Computed values

formula	space group	case	lab value	functional	remark	EA [eV]
2H-GaP	-	(112̄0) surface, film 5.7 angstroms in thickness	GaP (F-43m): electron affinity 4 eV (300 K)	GGA-PBEsol	-	4.64
monoclinic ThTe₂I₂	No. 12	ultrathin sheet, 2-layer slab	-	r²SCAN+D3(BJ)	-	4.26
SnSe₂	-	ultrathin sheet	-	r²SCAN	-	5.31
rhombohedral ordered Ga₀.₄In₀.₆As	No. 160	(112̄0) surface, film 6.3 angstroms in thickness	-	LDA	-	4.67
rhombohedral GeSe	-	(112̄0) surface, film 3.9 angstroms in thickness	GeSe (Pnma): electron affinity 4.27 eV (ionisation energy less the band gap)	HSE06@PBE	-	3.74
3R-MoSSe	R3m	sheet, 2 layers	-	PBE+D3(BJ)	doubtful	3.57
alpha-GeTe	R3m	(11-20) surface, 16.9 Å film	GeTe (R3m): electron affinity 4.2 eV (2e+20 carriers per cm³, from Al-Al2O3-GeTe junction, tunnelling)	HSE06@PBE	-	3.89
rhombohedral WSSe	No. 160	ultrathin sheet, 2-layer slab	-	GGA-PBEsol	doubtful	4.64